According to MACE-MPA-0 (machine-learned potential), Na2SO (space group P31m, #157) (remark: without LO-TO splitting) has a highest Γ-point phonon frequency of 671 cm-1.

At the SevenNet-0+D3(BJ) (machine-learned potential) level, RbKSn2O3 (space group R-3m) (-1% biaxial strain in the (0001) plane) (remark: without LO-TO splitting) shows a highest Γ-point phonon frequency of 627 cm-1.

According to DFT-PBEsol, c-BP (+2.4% biaxial strain in the (110) plane) (remark: without LO-TO splitting) has a highest Γ-point phonon frequency of 792 cm-1. Experiment gives unstrained BP (zinc blende, F-43m) a highest zone-centre phonon of 794 cm⁻¹ (300 K, Raman scattering).

At the PET-OMat-S (machine-learned potential) level, ScCd3C (space group Pm-3m, #221) (remark: without LO-TO splitting) shows a highest Γ-point phonon frequency of 343 cm-1.

At the PET-OMat-S (machine-learned potential) level, Mg3Ag2Te4 (space group P-43m, #215) (remark: without LO-TO splitting) shows a highest Γ-point phonon frequency of 244 cm-1.

According to PET-OMat-S (machine-learned potential), ordered Sc0.875In0.125N (space group R-3m, #166) (remark: without LO-TO splitting) has a highest Γ-point phonon frequency of 632 cm-1.

According to PET-OMAD-S (machine-learned potential), ordered Ta0.5Nb0.5P (space group Pmm2, #25) (remark: without LO-TO splitting) has a highest Γ-point phonon frequency of 376 cm-1.

According to rigid-ion Morse (force field), orthorhombic BaTiO3 (+2.4% biaxial strain in the (100) plane, other dimensions held) (remark: doubtful; without LO-TO splitting) has a highest Γ-point phonon frequency of 611 cm-1. Measurements on unstrained BaTiO3 (Amm2) find a highest zone-centre phonon of 532 cm⁻¹ (Raman scattering).

According to PET-OMat-S (machine-learned potential), sphalerite (ZnS) (remark: without LO-TO splitting) has a highest Γ-point phonon frequency of 260 cm-1. As measured, it has a highest zone-centre phonon of 277.5 cm⁻¹ (16 K, Raman scattering).

According to DFT-PBEsol, SnSiO4 (space group I-4) (remark: without LO-TO splitting) has a highest Γ-point phonon frequency of 938 cm-1.

According to rev-vdW-DF2, NaAl2As2 (space group R-3m, #166) (remark: without LO-TO splitting) has a highest Γ-point phonon frequency of 324 cm-1.

According to MACE-MPA-0 (machine-learned potential), TiNbRu2 (space group P4/mmm, #123) (remark: without LO-TO splitting) has a highest Γ-point phonon frequency of 279 cm-1.